[r2SCAN meta-GGA] TiWB2 in Amm2, orthorhombic, V_B⁰ (site 1 of 2), supercell size: 28 atoms: density of states within about 0.4 eV of the Fermi level = 0.279 states/eV per atom
[DFT (PBEsol)] Sr12Ag3Pt in R-3: density of states within about 0.4 eV of the Fermi level = 0.816 states/eV per atom, energy of mixing from Sr3Pt and Sr3Ag in the R-3c structure = -5.334 meV/atom
[r2SCAN meta-GGA] MgScNi(001) in Cmcm, orthorhombic, film 5.7 angstroms in thickness: work function = 3.63 eV
[PET-MAD-S 1.6 (machine-learned potential)] La2Ir2Pt2P3 in I-4m2 (remark: without LO-TO splitting): highest zone-center phonon frequency = 374 cm⁻¹
[r2SCAN meta-GGA] CrB-type ScSi: lattice constant a = 3.998 Å, lattice constant b = 9.903 Å, lattice constant c = 3.664 Å [observed: a = 3.988, b = 9.882, c = 3.659 Å (powder, experimental cell quoted from ICSD 42946, on the paper's own axes)]
[HSE06 hybrid DFT] A15 Nb3Si in Pm-3n, cubic, Mn_Nb, 1/24 substitution: density of states within about 0.4 eV of the Fermi level = 0.810 states/eV per atom
[HSE06 hybrid DFT] Y4InS3 in I4/mmm, tetragonal: bulk modulus = 79 GPa
[r2SCAN+rVV10] Sc2LiAl2 in P4/mbm: formation energy = -0.26 eV per atom
[DFT (PBEsol)] Cu2Al in P-3m1, (10-10) surface, 3.6 Å film: density of states within about 0.2 eV of the Fermi level = 0.614 states/eV per atom
[vdW-DF3-opt2] SrTiN2(100) in P4/nmm, tetragonal, film 17.3 angstroms in thickness: electron affinity = 2.60 eV
[DFT (PBEsol)] RuBiAs(010) in P21/c, monoclinic, film 12.9 angstroms in thickness: surface energy = 1.04 J/m²
[r2SCAN+D4] In3GaP2As2 in Fmm2, neutral Ga interstitial, 32-atom cell, from the pure elements (remark: doubtful: it includes the strain energy of another functional's geometry): formation energy = 2.90 eV
[GAM] Sc2In4TeS7 in Pm (remark: doubtful: it includes the strain energy of another functional's geometry): energy of mixing from ScIn2Te4 and ScIn2S4 in the R-3m structure = -3.590 meV/atom
[vdW-DF-cx] Zr3Ti3Sn2 in Pm, monoclinic: density of states within about 0.4 eV of the Fermi level = 1.058 states/eV per atom
[HISS+SOC] Pb2HgS3 in C2/m, monoclinic: theoretical smallest direct gap = 1.803 eV
[SevenNet-l3i5 (machine-learned potential)] In4BiTe3 in I4/mmm, P substituting for Te (site 1 of 2), 1 in 12: substitution energy = 0.67 eV
[r2SCAN meta-GGA] Zr2PtPdAlGa in Amm2, orthorhombic: volume = 17.2 Å³ per atom
[rVV10] AgC4N3 in Ima2, orthorhombic, Hf_Ag, 1/4 substitution: theoretical widest gap near the Fermi level = 1.354 eV, theoretical gap between filled and empty levels = 0.167 eV
[HSE06 hybrid DFT] Ir2Ni(100) in Immm, orthorhombic, film 12.1 angstroms in thickness (remark: doubtful: it includes the strain energy of another functional's geometry): surface energy = 2.99 J/m²
[r2SCAN meta-GGA] Li2O in Fm-3m: lattice constant a = 4.573 Å [observed: a = 4.61 Å (fluorite)]
[r2SCAN+SOC] MgCd2HgSe4 in I-42m, Ga substituting for Mg, 20% Ga: theoretical widest gap near the Fermi level = 0.847 eV, theoretical gap between filled and empty levels = 0.000 eV
[DFT (PBEsol)] Ti4Fe3Pd in P4/mmm, tetragonal, V_Fe⁰ (site 3 of 3), 32-atom cell, chemical potentials of the pure elements: formation energy = 1.35 eV
[HSE06 hybrid DFT] Au3Zn in P-6m2, Ag substituting for Zn, 1 in 9 (remark: doubtful): density of states within about 0.4 eV of the Fermi level = 0.339 states/eV per atom
[DFT (PBEsol)] Ga4SnSb2Te in Fmm2, orthorhombic: shear modulus (Hill average) = 26.41 GPa, Young's modulus (Hill average) = 66.59 GPa, Poisson's ratio (Hill average) = 0.261, longitudinal speed of sound in a polycrystal = 3.856 km/s, transverse speed of sound in a polycrystal = 2.194 km/s, elastic Debye temperature = 236.1 K
[r2SCAN+rVV10] SnGeS2Se2 in P21/m, monoclinic, freestanding sheet, thickness of 4 layers: electron affinity = 5.48 eV
[AM05] Ni5In in Cmmm, orthorhombic: net magnetic moment = 0.15 μB per atom
[HSE06 hybrid DFT] InAl4BAs6 in P3m1, S substituting for As (site 4 of 6), 1 in 24 (remark: doubtful: it includes the strain energy of another functional's geometry): substitution energy = 0.53 eV
[r2SCAN meta-GGA] arsenopyrite-type IrN2, Al_N (site 1 of 2), 1/24 substitution: lattice constant a = 4.883 Å, lattice constant b = 4.943 Å, lattice constant c = 4.948 Å, mean distance from the doped site to its nearest neighbour = 1.708 Å, change in volume per atom = 3.263 %
[GW (G0W0 from r2SCAN)] ZrSnS4 in P21, monoclinic: theoretical smallest direct gap = 1.690 eV
[PET-OMAD-S (machine-learned potential)] Cd2HgZnS4 in Pmm2, orthorhombic, Zn_Cd⁰, 32-atom cell, chemical potentials of the pure elements: formation energy = -0.32 eV
[DFT (PBEsol)] Hf4Zr3C2N5 in P1, triclinic: density of states within about 0.4 eV of the Fermi level = 0.273 states/eV per atom
[HSE03] RuCoCu2 in P4/mmm, tetragonal, Ag_Ru, 1/9 substitution: density of states within about 0.4 eV of the Fermi level = 0.487 states/eV per atom, spin polarisation near the Fermi level = -18.44 %, largest spin moment on one atom = 2.257 μB